Computed values

YSc2InN4 in Cmme was studied in DFT (PBE) (remark: doubtful: it includes the strain energy of another functional's geometry), where its energy of formation equals -1.25 eV per atom.
Within DFT (r2SCAN), LaZn2 in Imma is found to have an energy of formation of -0.40 eV per atom. When LaZn2 (Imma) is measured, the formation enthalpy is -101 kJ/mol (give or take 0.061, at 298 K, by solution calorimetry in tin).
YTaO4 (yttrium orthotantalate) in P-4m2 was studied in DFT (r2SCAN), where its energy of formation equals -3.36 eV per atom. Experimentally, YTaO4 (M' monoclinic, P2/c) has a formation enthalpy of -2067 kJ/mol (powder, 298 K, oxide melt solution calorimetry with literature oxide enthalpies).
SrHfP2 in R-3m was studied in DFT (PBEsol), where its energy of formation equals -1.24 eV per atom.
Within DFT-LDA, HfN in P63/mmc (remark: doubtful: it includes the strain energy of another functional's geometry) is found to have an energy of formation of -2.03 eV per atom. Experiment gives HfN (B1, Fm-3m) a formation enthalpy of -88.2 kcal/mol (298 K).
Within optB88-vdW, InAl2Sb2As in P3m1 is found to have an energy of formation of -0.23 eV per atom.
Ga8P3As5 in Amm2 was studied in DFT (PBEsol), where its energy of formation equals -0.34 eV per atom.
In2PAs in F-43m was studied in PBE+D3 (remark: doubtful: it includes the strain energy of another functional's geometry), where its energy of formation equals -0.22 eV per atom.
Within DFT (PBE), Y2InAl2N5 in R3m (remark: doubtful: it includes the strain energy of another functional's geometry) is found to have an energy of formation of -1.07 eV per atom.
Sc3GaN4 in Pmmm was studied in r2SCAN+rVV10, where its energy of formation equals -1.72 eV per atom.
Within PBE+D3(BJ), AuInSSe in P3m1 is found to have an energy of formation of -0.24 eV per atom.
Within DFT (PBEsol), Zr3Hf2O10 in C2/m is found to have an energy of formation of -3.56 eV per atom.
Within optB88-vdW, GeSiO4 in C2 is found to have an energy of formation of -2.15 eV per atom.
W4Cr3 in C2/m was studied in DFT (r2SCAN) (remark: doubtful: it includes the strain energy of another functional's geometry), where its energy of formation equals 0.23 eV per atom.
Within DFT-LDA, BaGaAlTe4 in I222 (remark: doubtful: it includes the strain energy of another functional's geometry) is found to have an energy of formation of -0.78 eV per atom.
TiN (titanium(III) nitride) in P63/mmc was studied in MACE-MPA-0 (machine-learned potential), where its energy of formation equals -1.51 eV per atom. Experimentally, TiN (rock-salt (B1), Fm-3m) has a formation enthalpy of -338 kJ/mol (293 K).
TaNbCo6 in P4/mmm was studied in MACE-MPA-0 (machine-learned potential), where its energy of formation equals -0.20 eV per atom.
Within DFT (PBE), SrNi2As2 in P4/nmm (remark: doubtful: it includes the strain energy of another functional's geometry) is found to have an energy of formation of -0.63 eV per atom.
Within PET-OMat-S (machine-learned potential), Li2VTe2 in P-4m2 is found to have an energy of formation of -0.57 eV per atom.
Within DFT-LDA, SnBrCl in P4/nmm is found to have an energy of formation of -1.05 eV per atom.
Within MACE-MPA-0 (machine-learned potential), Mg3ZnGe2O8 in R-3m is found to have an energy of formation of -2.28 eV per atom.
Within rev-vdW-DF2, WMoP2I2 in Pmc21 is found to have an energy of formation of -0.06 eV per atom.
La2YTi3O9 in P-3m1 was studied in revPBE (remark: doubtful: it includes the strain energy of another functional's geometry), where its energy of formation equals -2.94 eV per atom.
Within DFT (r2SCAN), PdIrCo4Pt2 in P2/m (remark: doubtful: it includes the strain energy of another functional's geometry) is found to have an energy of formation of 0.00 eV per atom.
HfZr3C4 in Pm-3m was studied in PET-OMat-S (machine-learned potential), where its energy of formation equals -0.94 eV per atom.
Mn2SSe in P3m1 was studied in PET-OMat-S (machine-learned potential) (remark: not the ground state), where its energy of formation equals -0.44 eV per atom.
Pb2SeTe in P4/mmm was studied in DFT (PBEsol), where its energy of formation equals -0.42 eV per atom.
Within DFT (PBE), Pb2ZrTiO6 (lead zirconate titanate 50/50) in Amm2 is found to have an energy of formation of -2.53 eV per atom.
Mo2Ti2Si3Ge in Pm was studied in DFT (r2SCAN) (remark: doubtful: it includes the strain energy of another functional's geometry), where its energy of formation equals -0.29 eV per atom.
TiTaNb2Ir8 in R3m was studied in DFT (PBEsol), where its energy of formation equals -0.26 eV per atom.
LaScO3 (lanthanum scandium oxide) in R-3c was studied in PW91, where its energy of formation equals -3.62 eV per atom.
Within SevenNet-0 (machine-learned potential), Ag4CuPdIn2 in Pmm2 is found to have an energy of formation of -0.11 eV per atom.